compound, symmetry, system, experimental value, method, remark, result
CdSr₂SbP, #36, -, -, "G₀W₀@r2SCAN, with spin-orbit coupling where it matters, averaged at 300 K, over all directions", -, G₀W₀ mean hole effective mass m_h* 0.536 m_0
PdCuSbS₃, #19, temperature: 300, -, Boltzmann equation in PBEsol, -, "directionally averaged lattice thermal conductivity κ_l at 300 K from the phonon BTE with PBEsol force constants 2.50 W m⁻¹ K⁻¹; phonon thermal conductivity κ_ph in the direction where it is lowest, from the Boltzmann equation with the PBEsol functional at 300 K 1.99 W m⁻¹ K⁻¹; κ_L,max/κ_L,min at 300 K from the PBEsol phonon BTE 1.66; average fractional linewidth Γ/ω at T = 300 K from the phonon BTE with PBEsol force constants 1.37 %; relative contribution of phonon coherences to the lattice thermal conductivity at 300 K (BTE, PBEsol) 5.57 %"
CaRhAl intermetallic, #62, (201)-oriented surface, -, r²SCAN, -, work function 3.36 eV
strontium plutonium nitride Sr₃PuN₄, #42, (111)-oriented surface, -, r²SCAN, perhaps lowered by a distortion, surface formation energy 0.83 J/m^2
AlSiCN, #31, "temperature: 900, bands: hse06, carriers: holes, doping: 19", -, "strained cells' levels (r2SCAN, without spin-orbit coupling)", -, deformation potential E_def of the valence band 5.2 eV
Mg2TeSe, R3m, temperature: 300, -, Boltzmann equation in PBEsol, -, "directionally averaged lattice thermal conductivity κ_l at 300 K from the phonon BTE with PBEsol force constants 8.60 W m⁻¹ K⁻¹; phonon thermal conductivity κ_ph in the direction where it is lowest, from the Boltzmann equation with the PBEsol functional at 300 K 7.32 W m⁻¹ K⁻¹; κ_L,max/κ_L,min at 300 K from the PBEsol phonon BTE 1.26; average fractional linewidth Γ/ω at T = 300 K from the phonon BTE with PBEsol force constants 1.12 %; relative contribution of phonon coherences to the lattice thermal conductivity at 300 K (BTE, PBEsol) 0.71 %"
SrPtIn intermetallic, #62, -, -, G₀W₀@r2SCAN, -, G0W0 electron lifetime at 2 eV 5.6 fs; G₀W₀ IMFP for 2 eV electrons 2.2 nm; G₀W₀ IMFP for 5 eV electrons 0.7 nm; G0W0 hole lifetime at 2 eV 6.7 fs; hot-hole inelastic mean free path λ_h at 2 eV from one-shot GW 1.7 nm
silver tin antimonide AgSn₂Sb₃, #9, -, -, r²SCAN, -, atomic volume 34.1 A^3/atom
CaSc3AsSe3, Pm-3m, -, -, "r2SCAN, for the best-conducting or the mean polarisation", -, lowest plasmon excitation energy (polarization-averaged or polarized along the best-conducting direction) 1.59 eV
sodium copper oxide Na₄CuO₃, #9, -, -, Boltzmann equation in r2SCAN+U, -, wave-like tunneling fraction of the lattice thermal conductivity at 300 K from the Boltzmann transport equation with r2SCAN+U 51.00 %; average frequency-normalised phonon broadening at 300 K at the r2SCAN+U level 7.5 %
Y2B4C, Immm, -, -, "r2SCAN, with independent particles", -, film k at 365 nm 1.69; film RI at 365 nm 2.36
ScCo, Pm-3m, -, volume = 15.55 Å³/atom (diffraction), r²SCAN, -, atomic volume 15.4 A^3/atom